Fe3Ge (space group Fm-3m) (+0.5% uniaxial strain along [111]) was studied in DFT (PBEsol), where its mean density of states in a window of roughly ±0.2 eV centred on E_F equals 0.762 states/eV per atom, its mean Fermi speed equals 2.724 10⁵ m/s, its spin polarization around the Fermi energy equals -21.62 %, its largest on-site spin moment equals 2.526 μ_B, its spin-orbit-induced magnetic anisotropy energy (positive for an easy axis) equals 0.000 meV/atom and its volumetric magnetocrystalline anisotropy K_mc (positive for easy axis, negative for easy plane) equals -0.003 MJ/m³. Measurements on unstrained Fe3Ge (Pm-3m) find an ordered moment of 2.2 μB (for Fe, magnetization and Mossbauer spectroscopy).
Within DD-RSH-CAM, ordered In0.4Ga0.6P (space group #44) (-0.8% biaxial strain in the (100) plane) is found to have a theoretical E_g (direct) of 2.069 eV. In the lab, In0.4Ga0.6P (alloy, F-43m) shows an optical gap of 1.85 eV (continuous film 3-3.5 nm thick on GaP(111), ion-implanted and annealed, light absorption edge extrapolation).
Within rev-vdW-DF2, AuIn2 (space group #225) (+1.8% shear strain between [001] and [110]) is found to have a theoretical band-gap energy of 0.00 eV. In the lab, unstrained AuIn2 (Fm-3m) shows a band gap of 0 eV (a metal, no gap).
Fe4Ni3 (space group #139) (-2.4% uniaxial strain along [001]) was studied in DFT (PBEsol), where its largest on-site spin moment equals 2.387 μ_B, its strain energy E_s equals 4.624 meV/atom and its longitudinal stress in uniaxial tension (+) or compression (−) equals -5.243 GPa.